We ran r2SCAN on Al₇P₄Sb₃ in R3 ((112̄0) biaxial strain, ε = -1%) and found that its volume per atom is 23.6 Å³/atom.
When Bi₂Ti₆P in P6̄2m is calculated with revTPSS, the volume per atom is 17.8 Å³/atom.
When Pb₇Se₅Te₂ in R3m is calculated with PBEsol, the volume per atom is 38.4 Å³/atom.
We ran vdW-DF-cx on Pb₂Ba₇Li₂P₁₂O₄₀ in P1̄ and found that its volume per atom is 13.9 Å³/atom. Experimentally, it has a volume of 14.33 Å³/atom (296 K, diffraction).
We ran r2SCAN on Ga₃In₅Sb₈ in C2/m and found that its volume per atom is 26.5 Å³/atom.
When Sc₃Ga₂N₅ in C2/m is calculated with SevenNet-l3i5 (machine-learned potential), the volume per atom is 11.0 Å³/atom.
We ran AM05 on Cu₂Rh in Cmcm and found that its volume per atom is 12.2 Å³/atom.
When B11 AuTi ((001) biaxial strain, ε = -1%) is calculated with PBEsol, the volume per atom is 16.3 Å³/atom. Measurements on unstrained AuTi (Pm-3m) find a volume of 17.23 Å³/atom (diffraction).
When TaMo₂TiS₈ in P6̄m2 is calculated with vdW-DF3-opt1, the volume per atom is 18.3 Å³/atom.
When indium antimonide in Pmna is calculated with r2SCAN, the volume per atom is 28.2 Å³/atom. In the lab, InSb (F-43m) shows a volume of 34.12 Å³/atom (diffraction).
We ran MACE-MPA-0 (machine-learned potential) on YLuAsSb in R3m and found that its volume per atom is 26.5 Å³/atom.
When Ga₃Ag₄ in I4mm is calculated with BEEF-vdW, the volume per atom is 18.7 Å³/atom.
When chalcopyrite magnesium silicon arsenide is calculated with PBEsol, the volume per atom is 23.4 Å³/atom.
When Nb3W2Mo2 in R-3m is calculated with HSE06, the volume per atom is 16.4 Å³/atom.
We ran r2SCAN on GdBa₂SbO₆ in Fm3̄m and found that its volume per atom is 15.3 Å³/atom.
We ran HSE06 on D022 TaPd3 in I4/mmm and found that its volume per atom is 15.1 Å³/atom. As measured, TaPd3 (I4/mmm) has a volume of 15.01 Å³/atom (diffraction).
We ran r2SCAN on Ca₅B₃O₉F in Cm and found that its volume per atom is 12.7 Å³/atom. In experiments on it, the volume is 12.59 Å³/atom (diffraction).
When Co₃Fe₇ in P3m1 is calculated with vdW-DF2, the volume per atom is 12.3 Å³/atom.
We ran r2SCAN+D3(BJ) on C₁₈Br₂F₁₀N₂S₂ in P2₁/c and found that its volume per atom is 14.0 Å³/atom. Experimentally, it has a volume of 14.10 Å³/atom (110 K, diffraction).
We ran r2SCAN+D3(BJ) on C₃H₅P₃O₈ in Cmc2₁ and found that its volume per atom is 9.9 Å³/atom.
We ran MS0 on yttrium(III) selenide in P3̄m1 and found that its volume per atom is 27.1 Å³/atom.
We ran PBEsol on L10 IrTi (uniaxially strained by -0.8% along [110]) and found that its volume per atom is 14.6 Å³/atom. When unstrained IrTi (P4/mmm) is measured, the volume is 15.21 Å³/atom (diffraction).
We ran PET-OMat-S (machine-learned potential) on MoIn₆O₁₂ in R3̄ and found that its volume per atom is 12.8 Å³/atom.
We ran PBEsol on BeHg₃S₂Se₂ in Cmm2 and found that its volume per atom is 23.8 Å³/atom.
We ran HSE06 on BiSc₂S in R3̄m and found that its volume per atom is 21.7 Å³/atom.
We ran r2SCAN on vacancy-ordered double perovskite rubidium hexachloroplatinate in Fm3̄m ((001) biaxial strain, ε = -0.5%) and found that its volume per atom is 27.5 Å³/atom. Experimentally, unstrained Rb2PtCl6 (Fm-3m) has a volume of 26.81 Å³/atom (diffraction).
When iron platinum in R3̄m is calculated with PBEsol, the volume per atom is 13.5 Å³/atom. Experiment gives FePt (P4/mmm) a volume of 13.80 Å³/atom (diffraction).
We ran rVV10 on yttrium bromide in R3̄ and found that its volume per atom is 34.2 Å³/atom.
We ran HSE06 on ZnHg₃S₄ in Amm2 and found that its volume per atom is 24.4 Å³/atom.
When Mo₂V₇ in C2/m (pressurized to 4 GPa) is calculated with PET-OMat-S (machine-learned potential), the volume per atom is 13.7 Å³/atom.
When Ba2Sr2SiGe in P-4m2 is calculated with HSE12s, the volume per atom is 40.5 Å³/atom.
We ran r2SCAN on layered hexagonal MoMgN₂ and found that its volume per atom is 9.6 Å³/atom. In experiments on it, the volume is 9.68 Å³/atom (298 K, diffraction).